First-principles data

GeSi (P4̄m2) by r2SCAN => elastic-constant Debye temperature T_D 474.4 K
EuI₂ (Pnma) by r2SCAN => elastic-constant Debye temperature T_D 125.6 K
CsSbSn (P6₃mc) by PBEsol => elastic-constant Debye temperature T_D 153.1 K
Nb3WCo2Si4 (C2) by PBEsol => elastic-constant Debye temperature T_D 565.8 K
Ga₂Ru (P4/mmm) by PET-MAD-S 1.6 (machine-learned potential) => elastic-constant Debye temperature T_D 391.8 K; vs experiment: Ga2Ru (orthorhombic TiSi2 type, Fddd): Debye temperature 450 K (ceramic, from elastic constants, ultrasonic pulse echo)
Rb2MgCl2Br2 (I4/mmm) by optPBE-vdW => elastic-constant Debye temperature T_D 182.9 K
Cs₂F₄O₂Te (I4/mmm) by r2SCAN => elastic-constant Debye temperature T_D 138.4 K
Ga2B4AsSb5 (Pmm2) by MACE-MPA-0 (machine-learned potential) => elastic-constant Debye temperature T_D 308.4 K
Ag₅Lu (C2/m) by PBEsol => elastic-constant Debye temperature T_D 206.0 K
Cr₄Hf₂MoTa (Pmmm), lattice parameters set to TaNb₂Cr₄Mo values by PBEsol => elastic-constant Debye temperature T_D 294.1 K
MoTa₂Ti (F4̄3m) by PET-OMat-S (machine-learned potential) => elastic-constant Debye temperature T_D 159.9 K
CuGaY (C2/m) by PBEsol => elastic-constant Debye temperature T_D 343.9 K
γ-CsPbI3 (Pnma) by PBEsol => elastic-constant Debye temperature T_D 101.3 K
Ga4Al3N2As5 (Imm2) by PET-OMAD-S (machine-learned potential) => elastic-constant Debye temperature T_D 380.7 K
Ba3CaO4 (Cmmm) by PBEsol => elastic-constant Debye temperature T_D 334.7 K
YNi2TaO6 (R3) by r2SCAN => elastic-constant Debye temperature T_D 464.8 K
RhTa (P4/mmm) by r2SCAN => elastic-constant Debye temperature T_D 320.5 K
Co₂InZr (Fm3̄m) by PBEsol => elastic-constant Debye temperature T_D 398.3 K
F₆Na₂Th (Immm) by PBEsol => elastic-constant Debye temperature T_D 280.1 K
AsInO₄ (P2₁/c) by PBEsol => elastic-constant Debye temperature T_D 574.8 K
Mg₅Sc₃ (Cmmm) by r2SCAN => elastic-constant Debye temperature T_D 417.0 K
BaZnCdGa2 (Imm2), on the lattice of BaZnInGa2 by r2SCAN => elastic-constant Debye temperature T_D 248.7 K
GaInN₂ (Pmc2₁) by PET-OMAD-S (machine-learned potential) => elastic-constant Debye temperature T_D 461.7 K
Cl₆RaSn (R3̄) by PBEsol => elastic-constant Debye temperature T_D 181.1 K